{"compound": "Hf3 O8 Sn1", "space_group": "Fmm2", "method": "DFT (PBE)", "calculated Eg (direct) [eV]": 3.883}
{"compound": "B1 AlN", "method": "DFT (PBEsol)", "calculated Eg (direct) [eV]": 5.663, "experiment": "AlN (F-43m): smallest direct gap 5.93 eV (film, spectroscopic ellipsometry)"}
{"compound": "CSi9", "space_group": "I-4", "method": "revPBE", "calculated Eg (direct) [eV]": 1.156}
{"compound": "Mg4 S5 Se3", "space_group": "P1", "method": "DFT (PBE)", "calculated Eg (direct) [eV]": 0.325}
{"compound": "K2TaNbO6", "space_group": "P4mm", "system": "-0.8% biaxial strain in the (001) plane", "method": "HSE06@PBE", "calculated Eg (direct) [eV]": 4.358}
{"compound": "Al1 Ga3 In2 N6", "space_group": "P3m1", "method": "DFT (PBEsol)", "calculated Eg (direct) [eV]": 1.018}
{"compound": "scheelite-type ZrSiO₄", "system": "+2% biaxial strain in (100), no Poisson relaxation", "method": "PBE0@PBE", "calculated Eg (direct) [eV]": 7.123}
{"compound": "FeSi-type RuSi", "space_group": "P213", "system": "+1.5% biaxial strain in the (110) plane, other dimensions held", "method": "PBE0@PBE", "remark": "doubtful: the step to a band edge, which was taken from another method's bands, may not hold here", "calculated Eg (direct) [eV]": 0.972, "experiment": "unstrained RuSi (P213): band gap 0.26 eV (electrical transport)"}
{"compound": "HfZr3Se8", "space_group": "P-3m1", "system": "-0.8% biaxial strain in the (0001) plane", "method": "optB86b-vdW", "remark": "doubtful: the gap is so narrow that the bands may be crossed or inverted", "calculated Eg (direct) [eV]": 0.235}
{"compound": "Al2PAs", "space_group": "P3m1", "method": "GW (G₀W₀@PBE)", "calculated Eg (direct) [eV]": 2.584}
{"compound": "Se1 Tl2", "system": "nanosheet", "method": "DFT (r2SCAN)", "calculated Eg (direct) [eV]": 1.984}
{"compound": "rosiaite-type SrSb₂O₆", "system": "+3% biaxial strain in (0001), no Poisson relaxation", "method": "DFT (PBE)", "calculated Eg (direct) [eV]": 2.506}
{"compound": "Al1 As1 Ga1 In2 P3", "space_group": "Cm", "method": "DFT (PBEsol)", "calculated Eg (direct) [eV]": 0.825}
{"compound": "Ga1 O4 Tl1 Zn1", "space_group": "R3m", "system": "(101̄0) plane strained biaxially by +1.5%", "method": "DFT (PBEsol)", "calculated Eg (direct) [eV]": 0.306}
{"compound": "zincite (ZnO)", "system": "(112̄0) plane strained biaxially by +3%", "method": "HSE06@PBE", "calculated Eg (direct) [eV]": 2.224, "experiment": "unstrained ZnO (P63mc): band gap 3.4 eV (298 K)"}
{"compound": "Ge2 S5 Sb2", "space_group": "Cm", "method": "hybrid DFT (HSE06)", "calculated Eg (direct) [eV]": 0.565}
{"compound": "O3 Sr1 Zr1", "space_group": "P4mm", "method": "GW (G₀W₀@PBE)", "calculated Eg (direct) [eV]": 5.350}
{"compound": "N1 Ta1", "space_group": "I4₁md", "system": "(110) plane strained biaxially by -1.5%", "method": "PBEsol0", "remark": "doubtful: the step to a band edge, which was taken from another method's bands, may not hold here", "calculated Eg (direct) [eV]": 2.051}
{"compound": "α-Si₃N₄", "space_group": "P31c", "method": "HSE06@PBE", "calculated Eg (direct) [eV]": 6.193, "experiment": "optical gap 5.6 eV (powder, diffuse reflectance edge)"}
{"compound": "WMoS2Se2", "space_group": "Pm", "system": "+3% biaxial strain in the (001) plane, other dimensions held", "method": "r2SCAN+D3(BJ)", "calculated Eg (direct) [eV]": 1.383, "experiment": "WMoS2Se2 (alloy, P63/mmc): optical gap 1.74 eV (nanostructure, UV-Vis absorbance)"}
{"compound": "Zn2PBr", "space_group": "R3m", "system": "+2% biaxial strain in the (0001) plane, other dimensions held", "method": "r2SCAN+rVV10", "calculated Eg (direct) [eV]": 0.289}
{"compound": "Cd1 Mg1 S1 Se1", "space_group": "Pmm2", "system": "(001) plane strained biaxially by -3%", "method": "hybrid DFT (HSE06)", "calculated Eg (direct) [eV]": 2.662}
{"compound": "Pt1 S8 Sn3", "space_group": "C2/m", "method": "PBE+D3(BJ)", "calculated Eg (direct) [eV]": 1.071}
{"compound": "Cd4 Cl1 I1 P6", "space_group": "C2", "system": "+1.6% biaxial strain in (010), no Poisson relaxation", "method": "DFT (PBE)", "calculated Eg (direct) [eV]": 1.523}